Computed values

[r2SCAN+rVV10] CLYC (CLYC): heat of formation = -2.54 eV/atom
[DFT-r2SCAN] GeO₄Ti [P2/c]: heat of formation = -2.54 eV/atom
[PBE0] RbAlSiO4 [Pna21]: heat of formation = -2.91 eV/atom
[DFT-r2SCAN] CoTc₃ [P6₃/mmc]: heat of formation = 0.00 eV/atom
[DFT-r2SCAN] C₄Ti₂V₃ [C2/m]: heat of formation = -0.74 eV/atom
[DFT-r2SCAN] PbRu₄Sc₅ [P4/mmm]: heat of formation = -0.58 eV/atom
[DFT-r2SCAN] Sr3Sc4O9 [R3]: heat of formation = -3.52 eV/atom
[DFT-r2SCAN] cubic strontium ferrate(IV): heat of formation = -2.28 eV/atom
[DFT-r2SCAN] ordered ZnTe₀.₂Se₀.₈ [I-4m2]: heat of formation = -0.78 eV/atom
[DFT-r2SCAN] EuTi2Bi2O [P4/mmm]: heat of formation = -1.34 eV/atom
[r2SCAN+U+rVV10] scheelite-type europium(II) molybdate: heat of formation = -2.68 eV/atom
[DFT-r2SCAN] TiV3 [Fm-3m]: heat of formation = 0.01 eV/atom
[r2SCAN+U] Cs₂F₅V [P4/mmm]: heat of formation = -3.20 eV/atom
[DFT-r2SCAN] NdFeRu [Imma]: heat of formation = -0.08 eV/atom
[DFT-r2SCAN] osmium disilicide [Cmce]: heat of formation = -0.48 eV/atom [experiment: formation enthalpy = -24.6 kcal/mol (298 K)]
[DFT-r2SCAN] VCoSb [F-43m]: heat of formation = -0.18 eV/atom
[DFT-r2SCAN] cesium peroxide [Immm]: heat of formation = -1.14 eV/atom [experiment: formation enthalpy = -120.5 kcal/mol]
[r2SCAN+rVV10] H₆MgSr₂ [P-3m1]: heat of formation = -0.57 eV/atom
[DFT-r2SCAN] CuGaMn [P6₃/mmc]: heat of formation = -0.19 eV/atom
[DFT-HSE06] AsFeO₃ [Pnma]: heat of formation = -1.31 eV/atom
[DFT-r2SCAN] Al₂CS [P-4m2]: heat of formation = -0.67 eV/atom
[DFT-r2SCAN] TaNi4Ir [F-43m]: heat of formation = -0.32 eV/atom
[r2SCAN+U] manganese titanate [Pnma]: heat of formation = -2.79 eV/atom [experiment: MnTiO3 (R-3): formation enthalpy = -1359 kJ/mol (298 K, Kubaschewski's thermochemical tables)]
[r2SCAN+U] BiMgO₅V [P2₁/c]: heat of formation = -2.33 eV/atom